According to r2SCAN+rVV10, NiSeCl (Pmmn) has an elastic stiffness C11 of 136 GPa, an elastic stiffness C12 of 24.1 GPa, an elastic stiffness C13 of 18.1 GPa, an elastic stiffness C22 of 107 GPa, an elastic stiffness C23 of 11.9 GPa and an elastic stiffness C33 of 38.2 GPa. According to DFT (r2SCAN), Ni5ZnAl6 (Cmmm) has an absorptive part of the interband relative permittivity at 0.5 eV of 44, an absorptive part of the interband relative permittivity at 0.75 eV of 20, an absorptive part of the interband relative permittivity at 1 eV of 9.7, an absorptive part of the interband relative permittivity at 1.25 eV of 7.4, an absorptive part of the interband relative permittivity at 1.5 eV of 7.2 and an absorptive part of the interband relative permittivity at 2 eV of 18. According to r2SCAN+rVV10, SnVSe4 (C2/m) has an electric field gradient (EFG) V_zz at tin nuclei of 2.66 ×10²¹ V/m², a (V_xx − V_yy)/V_zz at the Sn site of 0.62, an electric field gradient (EFG) V_zz at vanadium nuclei of -4.18 ×10²¹ V/m², a (V_xx − V_yy)/V_zz at the V site of 0.25, a magnitude of the V quadrupole coupling constant of 5.26 MHz and a highest-frequency V NQR line of 1.12 MHz. According to r2SCAN shifted to the HSE06 gap, Pr3AsS5Cl2 (Cc) has a long-wavelength refractive index of 2.42, an optical dielectric constant of 5.87, a n at 589 nm of 2.56, a static electronic birefringence of 0.039, a refractive-index anisotropy at 589 nm of 0.058 and a V-number of 13. At the DFT (r2SCAN) level, LiCd3PS6 (Cc) shows a number of 4d electrons per cadmium atom in filled states of 10, an occupied Cd 4d band centre relative to the VBM of -7.38 eV, a number of 3p electrons per phosphorus atom in filled states of 2.8, a number of 3p electrons per sulfur atom in filled states of 4.9 and an occupied S 3p band centre relative to the VBM of -1.91 eV. According to r2SCAN+rVV10, Nb4MoS10 (R3m) has a mean Bader atomic volume of niobium of 12.5 Å3, a mean Bader atomic volume of molybdenum of 13.1 Å3 and a mean Bader atomic volume of sulfur of 22.7 Å3. According to DFT (r2SCAN), CrRh4 (I4/m) has an elastic stiffness C11 of 397 GPa, an elastic stiffness C12 of 137 GPa, an elastic stiffness C13 of 172 GPa, an elastic stiffness C33 of 365 GPa, an elastic stiffness C44 of 179 GPa and an elastic stiffness C66 of 150 GPa. According to r2SCAN+rVV10, Na2TlCeSe4 (P2/m) has a ρλ along the worst axis of 207 ×10⁻¹⁶ Ω m² and a spin polarization of the current of -32 %. At the DFT (r2SCAN) level, La2Cu5Zn (Cmcm) shows an optical absorption per unit volume of a small spherical particle in water between 400 and 700 nm of 22 μm²/μm³ and an optical absorption per unit volume of a small spherical particle in water between 700 and 1350 nm of 4.1 μm²/μm³. According to DFT (r2SCAN), Hf2ZnGa (P4/mmm) has a DOS(E_F) of 0.63 per eV per atom. At the DFT (r2SCAN) level, RbLiNpO3 (Cmcm) shows a minimum Li–O interatomic distance of 1.90 Å, a minimum Np–O interatomic distance of 2.25 Å and a minimum Rb–O interatomic distance of 3.03 Å. According to DFT (r2SCAN), Hf4NbC4 (I4/m) has a real part of the relative permittivity at 633 nm of 3.8 and an imaginary part of the dielectric constant at a wavelength of 633 nm of 17. At the DFT (r2SCAN) level, Pd8TeSe2 (C2/m) shows a minimum Pd–Se interatomic distance of 2.47 Å and a minimum Pd–Te interatomic distance of 2.68 Å. At the DFT (r2SCAN) level, Ca2MgN2 (P2_1/c) shows an effective mass m_n* for electrons 16° away from the a axis of 0.25 m0, an effective mass of electrons along the crystallographic b axis of 0.33 m0 and an electron m* at 16° relative to the a–b plane normal of 0.38 m0. According to r2SCAN+U, AgCoRhF6 (P312) has a conduction-band effective mass parallel to the ab plane of 4.7 m0 and a m_e*[001] of 2.6 m0. At the hybrid DFT (HSE06) level, CsK2HgBr5 (Immm) shows a calculated E_g (direct) of 2.64 eV, a calculated band gap with SOC of 2.37 eV and a calculated smallest direct gap including spin–orbit coupling (SOC) of 2.62 eV. According to DFT (r2SCAN), Ti4CuAg (P4/mmm) has a spectral extent of optical hyperbolicity of 0.00 eV and a mean imaginary part of the interband dielectric function from 800 to 2500 nm of 39. At the DFT (r2SCAN) level, RbSeO2Cl (P21/m) shows an atomic volume of 24.1 Å³ per atom. According to DFT (r2SCAN), beryllium oxide (BeO) (Pm-3n) has an atomic volume of 8.3 Å³ per atom. As measured, BeO (P63mc) has a volume of 6.90 Å³/atom (diffraction). At the DFT (r2SCAN) level, Np2Co2In (P4/mbm) shows a N_6d(E_F) of Np in states/(eV·Np atom) of 0.36, a N_5f(E_F) of Np in states/(eV·Np atom) of 1.13, a N_3d(E_F) of Co in states/(eV·Co atom) of 0.69, a N_5s(E_F) of In in states/(eV·In atom) of 0.020 and a N_5p(E_F) of In in states/(eV·In atom) of 0.33. At the DFT (r2SCAN) level, KNaTiO3 (C2/c) shows a number of 3p electrons per potassium atom in filled states of 6.0, an occupied K 3p band centre relative to the VBM of -12.04 eV, a number of 3d electrons per titanium atom in filled states of 2.1, an occupied Ti 3d band centre relative to the VBM of -2.36 eV, a number of 2p electrons per oxygen atom in filled states of 5.0 and an occupied O 2p band centre relative to the VBM of -1.56 eV. According to DFT (r2SCAN), ScHf2Fe (Cmcm) has a net magnetic moment μ of 0.00 μB per atom. According to r2SCAN+rVV10, CuInSn2Se5 (Cmc2_1) has an atomic volume of 25.5 Å³ per atom. At the r2SCAN+rVV10 level, Er7IrI12 (R-3) shows a splitting of the top two valence bands of 0.00 eV. According to r2SCAN+U+rVV10, K2MgMnBr6 (P2_1/c) has an energy above the convex hull of 26 meV/atom and a D_calc of 3.73 g/cm³. According to r2SCAN+rVV10, LaHICl (P6_3mc) has an energy above the convex hull of 3 meV/atom, an E_coh per atom of 4.17 eV/atom, a D_calc of 4.79 g/cm³ and a DFT+SOC formation energy of -1.832 eV/atom. According to DFT (r2SCAN), La2PtZnIn (P21/m) has an enthalpy of formation of -0.82 eV/atom. According to r2SCAN+rVV10, Na3Ba3SbAs2 (P-62m) has an electron density-of-states effective mass of 0.49 m0, an effective density of states in the conduction band at 300 K of 8.5e+18 cm⁻³, an energy separation between the two lowest conduction bands of 0.40 eV, an effective hole mass of 0.41 m0, a DOS effective mass m*_DOS (holes) of 0.49 m0 and a valence band effective density of states N_v at 300 K of 8.7e+18 cm⁻³. At the r2SCAN+U+rVV10 level, KLi2TiCl6 (P-1) shows a mean atoms-in-molecules (AIM) charge on K of 0.88 e, a mean atoms-in-molecules (AIM) charge on Li of 0.91 e, a mean atoms-in-molecules (AIM) charge on Ti of 1.94 e and a mean atoms-in-molecules (AIM) charge on Cl of -0.77 e. At the DFT (r2SCAN) level, LaCu2GeP (P4/nmm) shows an optical absorption per unit volume of a small spherical particle in water between 400 and 700 nm of 13 μm²/μm³ and an optical absorption per unit volume of a small spherical particle in water between 700 and 1350 nm of 6.0 μm²/μm³. According to r2SCAN+U, Li6CuB4O10 (P-1) has a number of 3d electrons per copper atom in filled states of 9.2, an occupied Cu 3d band centre relative to the VBM of -3.18 eV, a number of 2p electrons per boron atom in filled states of 1.1, an occupied B 2p band centre relative to the VBM of -4.98 eV, a number of 2p electrons per oxygen atom in filled states of 5.1 and an occupied O 2p band centre relative to the VBM of -3.24 eV. According to DFT (r2SCAN), copper(III) fluoride (CuF3) (Im-3) has a net magnetic moment μ of 0.00 μB per atom.